DFT (PBEsol) predicts that Cd2ZnTe3 (Imm2) (-3% biaxial strain parallel to (010), zero out-of-plane strain) has a CBM effective mass of 0.07 m_0.
r2SCAN meta-GGA predicts that Ir7Pt (Cmmm) (biaxial ε∥ = +1.2%, (010) plane) has a largest Pt–ligand distance in the first coordination shell of 2.765 Å and a lattice strain Δd/d0 of the (010) planes of -1.014 %.
GFN1-xTB (tight binding) predicts that 4H-SiC (P63mc) (-0.75% biaxial strain in the (0001) plane) has a strain energy Es of 1.988 meV per atom and a mean in-plane stress σ∥ (positive = tensile) of -3.796 GPa.
DFT (PBE) gives ordered InP0.5As0.5 (R3m) (remark: doubtful) a Voigt–Reuss–Hill shear modulus of 27.08 GPa, an E_Hill of 69.51 GPa, an elastic stiffness coefficient c11 of 94.56 GPa, an elastic stiffness coefficient c12 of 36.96 GPa, an elastic stiffness coefficient c13 of 28.78 GPa and an elastic stiffness coefficient c33 of 103.3 GPa.
DFT (PBE) gives CoNi4Cu5 (P-6m2) (remark: doubtful: it includes the strain energy of another functional's geometry) an E_f of 0.10 eV per atom.
DFT (PBE) predicts that ordered PbZr0.5Ti0.5O3 (Pmm2) ([100] axis strained uniaxially by -0.75%) has a theoretical VBM–CBM gap of 2.24 eV.
SevenNet-0+D3(BJ) (machine-learned potential) gives SiO2 (P6322) (remark: without LO-TO splitting) a top zone-centre optical mode of 1231 cm⁻¹. When SiO2 (P42/mnm) is measured, the highest zone-centre phonon is 966.2 cm⁻¹ (Raman).
HSE06@PBE predicts that NaSnN (P63mc) has a theoretical VBM–CBM gap of 1.71 eV.